DFT results

formula, symmetry, case, measured, theory, remark, result
NbAlC, "P4/nmm, tetragonal", -, -, PET-OMAD-S (machine-learned potential), doubtful: the cell is unstable against strain in DFT, elastic stiffness c44 64.25 GPa; νH 0.275; isotropic aggregate VP 6.847 km s⁻¹; transverse sound velocity vt of the polycrystalline aggregate 3.814 km s⁻¹; elastic Debye temperature θD 538.6 K
MgAu2Ga, "P63/mmc, hexagonal", "(10-10) face, 3.8 Å film", -, DFT (r2SCAN), doubtful, density of states N(E) averaged over approximately EF ± 0.2 eV 0.322 states/eV per atom
Ti6MoWFe4, I4/mmm, -, -, mBEEF, doubtful: it includes the strain energy of another functional's geometry, E_form -0.23 eV atom⁻¹
Ru2RhPt, "P4mm, tetragonal", -, -, SG4, -, density of states N(E) averaged over approximately EF ± 0.4 eV 1.087 states/eV per atom
NbMoWSe6, "Cm, monoclinic", -, -, r2SCAN+D3(BJ), -, average distance between Mo and its 6 nearest neighbours 2.536 Å; average distance between W and its 6 nearest neighbours 2.532 Å
In3Bi3Te2Se4, "P1, triclinic", -, -, DFT-PBEsol, -, E_form -0.28 eV atom⁻¹
Sr2PtZn7, P-4m2, "neutral Pt-on-Zn antisite (site 1 of 5), 30-atom cell", -, DFT-PBEsol, -, density of states N(E) averaged over approximately EF ± 0.4 eV 0.445 states/eV per atom
Ba2RuO2Se2, "C2/m, monoclinic", "arsenic incorporated on the selenium sublattice (As_Se), 25% As", -, B3PW91, "doubtful: the cells may differ in a second way, such as a distortion that only some of them made, so their differences needn't come from the stated change", calculated widest band gap in the vicinity of the Fermi level 1.215 eV; calculated E_LUMO − E_HOMO 1.215 eV
SrCuMnSe3, P21/m, "(010) surface, 5.9 Å film", -, PBEsol+DMFT, -, long-time d-shell moment in the paramagnet (maximum over sites) 3.986 μB; maximum instantaneous local moment of a d shell 4.088 μB
Ca2Zn4InGa3, "P-4m2, tetragonal", "neutral zinc vacancy (V_Zn) (site 3 of 3), 30-atom cell", -, r2SCAN+rVV10, -, density of states N(E) averaged over approximately EF ± 0.4 eV 0.348 states/eV per atom
RhPdCuAl, "F-43m, cubic", "neutral aluminum-on-rhodium antisite (Al_Rh), 32-atom cell, from the pure elements", -, hybrid DFT (HSE06), doubtful: it includes the strain energy of another functional's geometry, energy of formation 1.18 eV
ZrFe2Sn, "Fm-3m, cubic", -, -, r2SCAN+rVV10, -, median ħω of optical transitions 2.208 eV
NiCuAl4, "P-3m1, trigonal", -, -, r2SCAN-L, -, density of states N(E) averaged over approximately EF ± 0.4 eV 0.382 states/eV per atom
Ti3Fe, "Pm-3n, cubic", -, -, AM05, doubtful: it includes the strain energy of another functional's geometry, E_form -0.06 eV atom⁻¹
Ti2PtSi2, "P4/mbm, tetragonal", "(100) face, 15.4 Å film", -, hybrid DFT (HSE06), -, density of states N(E) averaged over approximately EF ± 0.2 eV 0.371 states/eV per atom
V2Pd, "Fd-3m, cubic", "neutral vanadium vacancy (Vac_V), 24-atom cell", -, DFT (r2SCAN), "doubtful: the average over energy may be far from the value at the Fermi level itself, and can even change the other way", density of states N(E) averaged over approximately EF ± 0.4 eV 0.945 states/eV per atom
CsVI3, P63/mmc, "neutral V vacancy, 30-atom cell, from the pure elements", -, hybrid DFT (HSE06), not the ground state, energy of formation 3.26 eV
SrCoO6At, "P312, trigonal", "neutral astatine self-interstitial (At_i), 27-atom cell", -, hybrid DFT (HSE06), -, calculated E_LUMO − E_HOMO 0.000 eV
ZnCdHg6Te8, "Pm, monoclinic", -, -, PET-MAD-S 1.6 (machine-learned potential), -, G_VRH 13.63 GPa; polycrystalline Young's modulus (Hill) 36.71 GPa; max. Γ phonon freq. (computed cell) 167.1 cm-1; CdHg3Te4–ZnHg3Te4 mixing energy (Pmn21 endmembers as reference) 2.037 meV per atom; νH 0.347; isotropic aggregate VP 2.838 km s⁻¹
Y7Pd2S2, "Imm2, orthorhombic", -, -, DFT (r2SCAN), -, E_form -1.13 eV atom⁻¹
copper selenophosphate, "Pmn21, orthorhombic", "molybdenum incorporated on the phosphorus sublattice (Mo_P), 1 in 4", undoped Cu3PSe4 (Pmn21): band gap 1.35 eV (optical band gap), HSE12, -, calculated widest band gap in the vicinity of the Fermi level 0.942 eV; calculated E_LUMO − E_HOMO 0.942 eV; total magnetic moment per cell 1 μB; largest local magnetic moment (spin contribution) 0.826 μB
BaLaPt8B2, "P6/mmm, hexagonal", -, -, DFT (r2SCAN), -, density of states N(E) averaged over approximately EF ± 0.4 eV 0.383 states/eV per atom
SrCaAuO2Cl, "P2/m, monoclinic", -, -, DFT-PBEsol, -, B0 58 GPa
Ta4SeS11, "Pm, monoclinic", -, -, DFT (LDA), -, density of states N(E) averaged over approximately EF ± 0.4 eV 0.185 states/eV per atom